- orthorhombic CaFe2O4 (Cmc2_1, #36): HSE06 theoretical least direct gap 4.45 eV, density 3.81 g/cm³ [expt.: CaFe2O4 (Pnma): band gap 1.9 eV (p-type), density 4.81 g/cm³]
- Heusler AgAuZn2, (110) facet: r2SCAN surface energy 0.95 J/m²
- NaCaAl4 (R-3m): r2SCAN density 2.27 g/cm³, cohesive energy 3.09 eV/atom, states at Fermi level 0.51 per eV per atom
- monoclinic GaO4P (C2, #5), pH: 7: a Pourbaix diagram (r²SCAN, with tabulated energies of ions and oxides) driving force to decompose in water at pH 7 and 1.23 V 0.11 eV per atom, share of its atoms other than O and H that dissolve or leave as gas at pH 7 and 1.23 V 50 %, volume of the solids with oxygen that it turns into at pH 7 and 1.23 V, over its own 0.3
- PdTcBr6 (C2/m): r²SCAN+rVV10 formation energy -0.47 eV per atom
- SrCuScSe3 (Cmcm): r2SCAN formation energy -1.69 eV per atom
- monoclinic BiNiO6Re (Cc, #9): r²SCAN+U net magnetic moment 0.00 μB per atom
- trigonal CuS6Ti3 (P-3m1, #164): r2SCAN density 3.66 g/cm³, energy above competing phases 73 meV/atom, cohesive energy 4.89 eV/atom, states at Fermi level 0.41 per eV per atom
- cubic Al2CrTc (Fm-3m, #225): r2SCAN formation energy -0.32 eV per atom
- Tl3TaS4 (I-43m): optB86b-vdW volume 28.2 Å³ per atom [expt.: volume 28.20 Å³/atom (diffraction)]
- K2PbMnS4 (I222): r2SCAN volume 26.2 Å³ per atom
- hexagonal GaP: r2SCAN density 4.13 g/cm³, energy above competing phases 10 meV/atom, cohesive energy 3.63 eV/atom [expt.: GaP (F-43m): cohesive energy 167 kcal/mol (atomization energy per formula unit); GaP (cubic -43m, F-43m): density 4130 kg/m³]